First-principles data

Calculations on O₂Ti (space group P4₂/nmc, No. 137) (2 GPa) with rigid-ion Morse (force field) (remark: doubtful: it relaxed to a cell whose proportions differ from the given one's by over 8%) yield a minimum optical phonon frequency ω_min at the Γ point (imaginary modes negative) of 188.5 cm^-1. Calculations on Ba₂FeHgS₄ (space group P4/mmm, No. 123) ((110) biaxial strain, ε = +0.5%) with PBEsol yield an out-of-plane strain ε⊥ for the (110) orientation of -0.255 %. Calculations on an ultrathin sheet of SSe₃W₂ with HSE06@PBE yield a computed smallest valence-to-conduction band gap at the same k-point of 2.217 eV. Calculations on MgZnO2 (space group Pmma) (-1% biaxial strain in the (100) plane) with PBE+D3(BJ) yield a minimum optical phonon frequency ω_min at the Γ point (imaginary modes negative) of 72.72 cm^-1 and a mean clamped-ion dielectric constant of 3.732. With PBEsol, we obtain for Co₂NiRuSi₈ (space group R3m, No. 160) (-4.5% uniaxial deformation along [11-20]) an average volume per atom of 13.0 Å³ per atom. Calculations on CuAu-type NiPt (4 GPa) with SevenNet-0 (machine-learned potential) (remark: without LO-TO splitting) yield a maximum zone-center phonon frequency (no LO-TO splitting) of 226 cm^-1. Calculations on InSbSeTe₂ (space group R3m, No. 160) (+0.75% uniaxial deformation along [1-100]) with LDA yield a computed band gap of 0.00 eV. Calculations on TaCrN2 (space group P4/mmm) (+1.5% biaxial strain in the (001) plane) with optB86b-vdW yield an average volume per atom of 10.1 Å³ per atom. With MACE-MPA-0 (machine-learned potential), we obtain for As₂CuEr (space group P4/nmm, No. 129) (remark: not the ground state) an average volume per atom of 18.5 Å³ per atom. In the lab, As2CuEr (P4/nmm) shows a volume of 18.30 Å³/atom (293 K, diffraction). With MACE-MPA-0 (machine-learned potential), we obtain for rock-salt CdS ((001) biaxial strain, ε = +3%) a total energy per atom referenced to zero strain of 11.97 meV per atom and a half-trace of the in-plane stress tensor (compression negative) of 2.814 GPa. Calculations on CNNbW (space group P3m1, No. 156) with MACE-MPA-0 (machine-learned potential) yield an average volume per atom of 10.7 Å³ per atom. With PET-OMat-S (machine-learned potential), we obtain for beta-N₄Si₃ (space group P6₃/m, No. 176) (+1.2% uniaxial deformation along [1-100]) a total energy per atom referenced to zero strain of 1.447 meV per atom and an applied uniaxial stress (σ > 0 for tension) of 3.751 GPa.